First-principles data

- Mg4Ag3Au (Im-3m): DFT-LDA N(E) within ~0.4 eV of EF 0.281 states/eV per atom, ΔH_mix relative to MgAu (Pm-3m) and MgAg (Pm-3m) -4.633 meV/atom
- Pd2GeSi (Pmc21), (010) surface, 6.2 Å film: DFT (PBE) WF 4.1 eV
- monoclinic Mo1 S2 Te2 W1 (Cm), 2D sheet, thickness 1 layer: DFT-LDA E_vac − E_CBM 4.2 eV
- alpha-CsHF2(100) surface, film thickness 9.2 Å: HSE06@PBE calculated minimum direct band gap 8.340 eV
- PbCdS2 (R-3m), (11-20) surface, 6.0 Å film: DFT (PBEsol) E_vac − E_CBM 4.2 eV
- tetragonal Mo4 Ta1 (I4/m), substitutional Hf on the Ta site (Hf_Ta), 1 of 5 replaced: DFT (PBEsol) N(E) within ~0.4 eV of EF 0.514 states/eV per atom
- orthorhombic Al2 As1 In2 Sb3 (Amm2): LAK formation energy -0.3 eV/atom
- cubic Br3 Cl1 Li4 (Pm-3m): r2SCAN meta-GGA electron effective mass 0.39 m_e
- 2H delafossite GaCuO2(10-10) surface, film thickness 5.2 Å: HSE06+D3(BJ) calculated minimum direct band gap 2.832 eV [experimental value: GaCuO2 (Pna21): optical gap 1.47 eV (at an unstated temperature, by diffuse reflectance, on a powder)]
- orthorhombic Hf3 O8 Zr1(100) surface (Cmmm), film thickness 10.3 Å: r2SCAN meta-GGA ionization potential (IP) 7.2 eV
- hexagonal Cu3 Sn1(0001) surface (P63/mmc), film thickness 8.5 Å: WC (remark: doubtful: it includes the strain energy of another functional's geometry) E_surf 1.1 J/m^2
- trigonal C2 Na2 Pd1 (P-3m1), substitutional Ir on the Pd site (Ir_Pd), 1 of 6 replaced: DFT (PBEsol) (remark: doubtful) total magnetization of the cell 1 μ_B, largest local magnetic moment (spin contribution) 0.328 μ_B
- monoclinic Al5 As3 P2(010) surface (Cm), film thickness 4.0 Å: PET-OMAD-S (machine-learned potential) E_surf 0.7 J/m^2
- S3 Se2 Sn4 Te3, 2D sheet: DFT (PBE) (remark: doubtful) WF 5.0 eV
- orthorhombic O4 Si1 Ti1(110) surface (Imm2), film thickness 9.7 Å: rigid-ion Morse (force field) E_surf 1.3 J/m^2
- monoclinic Pt2 S1 Se2 Te1 (Cm), substitutional P on the S site (P_S), 1 of 6 replaced: DFT (PBEsol) lattice constant a 11.74 Å, cell length b 3.786 Å, lattice parameter c 6.553 Å, ⟨dNN⟩ (dopant site, 3-fold coordination) 2.420 Å, change in cell volume per atom -0.725 %
- NbW2S6, sheet: optB88-vdW N(E) within ~0.4 eV of EF 0.321 states/eV per atom
- orthorhombic Fe2 Mn1 Ni3 (Pmmm): DFT (PBEsol) lattice constant a 2.456 Å, cell length b 3.542 Å, lattice parameter c 7.391 Å, density ρ 8.848 g cm⁻³, mean nearest-neighbour distance 2.451 Å, separation of the closest pair of atoms 2.440 Å
- orthorhombic Al1 As2 Ga1 In2 P2 (Pmm2): DFT (PBE) atomic volume 25 Å³/atom
- orthorhombic Ir1 O5 W1 (Amm2), neutral W vacancy (V_W), 28-atom supercell: r2SCAN meta-GGA N(E) within ~0.4 eV of EF 0.450 states/eV per atom
- rhombohedral F1 Lu1 O1(0001) surface (R-3m), film thickness 6.2 Å: r2SCAN meta-GGA ionization potential (IP) 6.7 eV
- cubic Ag1 Cu1 Ni1 Sn1(110) surface (F-43m), film thickness 8.9 Å: DFT-LDA (remark: doubtful: it includes the strain energy of another functional's geometry) E_surf 1.4 J/m^2
- SrPd2As2 (I4/mmm): rSCAN N(E) within ~0.4 eV of EF 0.420 states/eV per atom
- orthorhombic As1 P1 Ta2(010) surface (Imm2), film thickness 5.1 Å: DFT (PBE) E_surf 2.6 J/m^2
- monoclinic Ge1 Mg2 S8 Si1 Zn2 (C2/m): DFT (PBEsol) atomic volume 19 Å³/atom
- CsCl-type LiHg (Pm-3m), (110) surface, 9.2 Å film: DFT-LDA E_surf 0.7 J/m^2
- orthorhombic Cs1 K1 Te3(110) surface (Cmc21), film thickness 6.9 Å: HSE06@PBE ionization potential (IP) 4.8 eV
- trigonal C2 Ge1 Si2 Sn1 (P3m1): r2SCAN+SOC N(E) within ~0.4 eV of EF 0.091 states/eV per atom
- monoclinic S1 Se5 Ti1 Zr2 (Cm), 2D sheet, 2-layer stack: DFT-LDA (remark: doubtful) WF 5.7 eV
- TiO2(B) (C2/m), (110) face, film thickness 10.6 Å: PBEsol+U ionization potential (IP) 7.2 eV [experimental value: TiO2 (P42/mnm): ionisation energy 7.67 eV (single crystal, (110) face, UPS work function plus XPS valence-band edge)]
- tetragonal Cs2 I3 Rb1(110) surface (I4/mmm), film thickness 3.8 Å: DFT (PBEsol) E_vac − E_CBM 1.5 eV
- monoclinic Al2 Fe1 Ni2 Zn1 (Pm): DFT (PBEsol) net magnetization 0.1 μ_B/atom